Computed values

Formula  Symmetry  Functional  Volume [Å³/atom]  experiment
LiV2O4  Fd-3m  r2SCAN  9.9  volume 10.00 Å³/atom (295 K, diffraction)